First-principles data

Al1 Bi2 O6 Sc1 (space group #146) | SevenNet-0 (machine-learned potential) | G_VRH 50.45 GPa | E_VRH 130.0 GPa | elastic modulus C11 206.6 GPa | elastic modulus C12 98.60 GPa | elastic modulus C13 46.07 GPa | elastic modulus C33 153.1 GPa
BaSrZr2O6 (space group Fm-3m) | PBEsol | G_VRH 96.55 GPa | E_VRH 242.2 GPa | elastic modulus C11 334.0 GPa | elastic modulus C12 79.06 GPa | elastic modulus C44 80.09 GPa
Bi6 Nb5 Ta1 (space group #8) | PET-MAD-S 1.6 (machine-learned potential) | G_VRH 63.54 GPa | E_VRH 162.6 GPa | Poisson's ratio from the Hill-averaged bulk and shear moduli 0.279 | vL (polycrystal) 4.261 km/s | transverse acoustic velocity vT in polycrystalline form 2.358 km/s | Debye temperature derived from elastic moduli 275.0 K
wurtzite BP (space group P63mc) | GFN1-xTB (tight binding) | G_VRH 137.0 GPa | E_VRH 321.0 GPa | elastic modulus C11 360.9 GPa | elastic modulus C12 76.62 GPa | elastic modulus C13 43.24 GPa | elastic modulus C33 417.7 GPa [measured: BP (F-43m): shear modulus 157 GPa (polycrystal, derived from nanoindentation modulus and X-ray bulk modulus), Young's modulus 324 GPa]
ZrNbSi4 (space group F222) | PET-OMat-S (machine-learned potential) | G_VRH 110.6 GPa | E_VRH 263.7 GPa
Ga4 Na9 (space group #63) | PET-OMat-S (machine-learned potential) | G_VRH 5.96 GPa | E_VRH 15.82 GPa | Poisson's ratio from the Hill-averaged bulk and shear moduli 0.326 | vL (polycrystal) 3.162 km/s | transverse acoustic velocity vT in polycrystalline form 1.607 km/s | Debye temperature derived from elastic moduli 179.0 K
Cd1 S3 Zn2 (space group #186) | PBEsol | G_VRH 26.27 GPa | E_VRH 70.10 GPa | elastic modulus C11 103.9 GPa | elastic modulus C12 53.21 GPa | elastic modulus C13 46.73 GPa
Ag2 Cu1 Sn1 (space group #25) | PET-OMAD-S (machine-learned potential) | G_VRH 32.43 GPa | E_VRH 87.93 GPa | Poisson's ratio from the Hill-averaged bulk and shear moduli 0.356 | vL (polycrystal) 3.832 km/s | transverse acoustic velocity vT in polycrystalline form 1.813 km/s | Debye temperature derived from elastic moduli 237.4 K
6H-GeC (space group P63mc), started as P63mc (form 1) | r2SCAN | G_VRH 162.9 GPa | E_VRH 380.0 GPa | total energy with respect to the P3m1 structure -0.90 meV atom⁻¹ | Poisson's ratio from the Hill-averaged bulk and shear moduli 0.167 | empirical Vickers hardness estimate 24.59 GPa
ScLaBiAlO6 (space group R3) | CHGNet 0.3.0 (machine-learned potential) | G_VRH 56.65 GPa | E_VRH 149.2 GPa | elastic modulus C11 220.6 GPa | elastic modulus C12 114.4 GPa | elastic modulus C13 86.62 GPa | elastic modulus C33 210.2 GPa
As5 Co3 Ni1 Sb3 (space group #6) | PET-OMat-S (machine-learned potential) | G_VRH 47.49 GPa | E_VRH 124.3 GPa
S1 Se1 Zr1 (space group #156) | optB88-vdW | G_VRH 23.67 GPa | E_VRH 58.48 GPa | elastic modulus C11 123.6 GPa | elastic modulus C12 27.10 GPa | elastic modulus C13 10.85 GPa
Al1 As1 P1 Sc1 (space group #31) | PBEsol (remark: doubtful) | G_VRH 17.80 GPa | E_VRH 49.02 GPa | Poisson's ratio from the Hill-averaged bulk and shear moduli 0.377 | vL (polycrystal) 5.209 km/s | transverse acoustic velocity vT in polycrystalline form 2.313 km/s | Debye temperature derived from elastic moduli 276.5 K
Co1 Cu3 Ti2 W2 (space group #107) | MACE-MPA-0 (machine-learned potential) | G_VRH 28.56 GPa | E_VRH 81.62 GPa | elastic modulus C11 287.1 GPa | elastic modulus C12 114.2 GPa | elastic modulus C13 164.2 GPa | elastic modulus C33 267.9 GPa
YAlO3 (yttrium monoaluminate) (space group #9) | MACE-MPA-0 (machine-learned potential) | G_VRH 40.32 GPa | E_VRH 101.5 GPa
ScN (space group P63/mmc) | SevenNet-l3i5 (machine-learned potential) | G_VRH 112.4 GPa | E_VRH 282.4 GPa | relative energy (rocksalt phase = 0) 313.1 meV atom⁻¹ | Poisson's ratio from the Hill-averaged bulk and shear moduli 0.257 | vL (polycrystal) 9.092 km/s | transverse acoustic velocity vT in polycrystalline form 5.202 km/s